Simulation summary

Cs2SnCl2I2 (space group I4/mmm) (under biaxial strain of -0.8% in the (100) plane) was studied in HSE06, where its volume equals 43 Å³ per atom.

Mg4RhAg (space group P4/mmm) was studied in r²SCAN, where its volume equals 18 Å³ per atom.

Within PET-OMat-S (machine-learned potential), AuPt (space group P-6m2) is found to have a volume of 21 Å³ per atom.

MgAg2SnSe4 (space group P-42m) (-1.5% axial strain in the [001] direction) was studied in HSE06, where its volume equals 28 Å³ per atom.

InGa3As2Sb2 (space group R3m) was studied in PET-MAD-S 1.6 (machine-learned potential), where its volume equals 27 Å³ per atom.

Au2SnSb (space group R-3m) (under biaxial strain of -1.5% in the (11-20) plane) was studied in optB88-vdW, where its volume equals 24 Å³ per atom.

FeAuF6 (space group R-3) was studied in r2SCAN+rVV10 (remark: doubtful: it relaxed to a cell whose proportions differ from the given one's by over 8%), where its volume equals 13 Å³ per atom.

Within SevenNet-l3i5 (machine-learned potential), CoPtSi2 (space group Pmn2_1) is found to have a volume of 14 Å³ per atom.

Al2Ni3In (space group R-3m) was studied in LDA, where its volume equals 13 Å³ per atom.

Within MACE-MPA-0 (machine-learned potential), Mo3Rh2Co (space group P-6m2) is found to have a volume of 14 Å³ per atom.

Sc2RuGa (space group P4/mmm) (at 1.5 GPa) was studied in GGA-PBEsol, where its volume equals 17 Å³ per atom.

InGa3Al2N6 (space group Pmm2) was studied in r²SCAN, where its volume equals 12 Å³ per atom.

HgInSbSe (space group R3m) was studied in GGA-PBEsol, where its volume equals 32 Å³ per atom.

Within GGA-PBEsol, Ca3Sn2GeTe6 (space group P1) is found to have a volume of 31 Å³ per atom.

Within HSE06, RbCuSe (space group P-6m2) is found to have a volume of 27 Å³ per atom.

Ca2Sc2O5 (space group C2/m) was studied in GGA-PBEsol, where its volume equals 13 Å³ per atom.

Within HSE06, Sn4BN3 (space group Pm-3m) is found to have a volume of 14 Å³ per atom.

Within PBEsol+D3, MgZnO2 (space group P4/mmm) is found to have a volume of 9 Å³ per atom.

Within r2SCAN+D3(BJ), LiRuF6 (space group P312) is found to have a volume of 12 Å³ per atom.

Within HSE06, CoPdNi4 (space group P3m1) is found to have a volume of 13 Å³ per atom.

Within r2SCAN+D4, HgZn4Te5 (space group R3m) is found to have a volume of 29 Å³ per atom.

Within r²SCAN, Ge5Si (space group I-4m2) is found to have a volume of 22 Å³ per atom.

Mn4BC (space group I422) was studied in SevenNet-l3i5 (machine-learned potential), where its volume equals 9 Å³ per atom.

Within GFN1-xTB (tight binding), zinc-blende GaN is found to have a volume of 13 Å³ per atom. In the lab, GaN (P63mc) shows a volume of 11.52 Å³/atom (diffraction).

Within MS0, Ba2ZrSnO6 (space group P4/mmm) is found to have a volume of 15 Å³ per atom.

Within optB88-vdW, Cs2PdH4 (space group P4_2/mnm) is found to have a volume of 24 Å³ per atom.

Ba2Cd2P2O (space group I4/mmm) was studied in GGA-PBEsol, where its volume equals 24 Å³ per atom.

Nb2CuCS2 (space group P3m1) was studied in PET-OMAD-S (machine-learned potential), where its volume equals 14 Å³ per atom.

CdZnS2 (space group P-4m2) (at 1.5 GPa) was studied in Stillinger-Weber (force field), where its volume equals 22 Å³ per atom.

Within SOGGA, stannite Cu2CdSnSe4 (space group I-42m) (under biaxial strain of -3.6% in the (100) plane) is found to have a volume of 23 Å³ per atom. When unstrained Cu2CdSnSe4 (I-42m) is measured, the volume is 24.26 Å³/atom (diffraction).

Within GGA-PBEsol, Cu2Ga2GeO6 (space group C2/m) (at 9 GPa) is found to have a volume of 11 Å³ per atom.

Within WC, BaNiCu2 (space group R-3m) is found to have a volume of 20 Å³ per atom.